{"formula": "ordered In₀.₅Ga₀.₂₅Al₀.₂₅Sb", "sg": "P4̄m2", "xc": "PBE", "unit-cell parameter a [angstrom]": 4.545, "cell length c [angstrom]": 12.87}
{"formula": "Mn₂CuSn", "sg": "Ama2", "case": "(100) slab, 4.3 Å film", "xc": "PBEsol", "WF [eV]": 4.47}
{"formula": "Th8Cd3Cu", "sg": "P422", "case": "Au substituting for Cd (site 3 of 3), 1 in 6", "xc": "r2SCAN+SOC", "electronic density of states near the Fermi level (within about 0.4 eV) [states/eV per atom]": 1.129}
{"formula": "tetragonal scheelite bismuth vanadate", "case": "neutral missing Bi atom (Va_Bi), 24-atom cell", "xc": "PBEsol", "remark": "doubtful: the moment doesn't fit the electron count, so bands are partly filled on this k-mesh", "total spin magnetic moment of the cell [μB]": 0.554, "maximum spin magnetic moment on a single atom [μB]": 0.071}
{"formula": "SnMoS₄", "sg": "P6̄m2", "case": "Ta-for-Mo substitution (Ta_Mo), 1 in 4", "xc": "LDA", "remark": "doubtful: it includes the strain energy of another functional's geometry", "energy of substitution [eV]": -1.13}
{"formula": "SnGeSi6O16", "sg": "C2", "xc": "PBEsol", "electron band mass [m₀]": 0.88}
{"formula": "TiV3Al2C2", "sg": "P3m1", "case": "neutral Al-on-Ti antisite, 32-atom cell", "xc": "r2SCAN", "mean outward relaxation of the nearest neighbours around the defect [angstrom]": 0.002, "max. displacement of host atoms [angstrom]": 0.015}
{"formula": "SnSSe", "sg": "P2/m", "case": "two-dimensional crystal, 3 layers", "xc": "PBE0", "theoretical electronic band gap [eV]": 2.14, "observed": "SnSSe (alloy, P-3m1): band gap 1.59 eV (nanostructure, diffuse reflectance)"}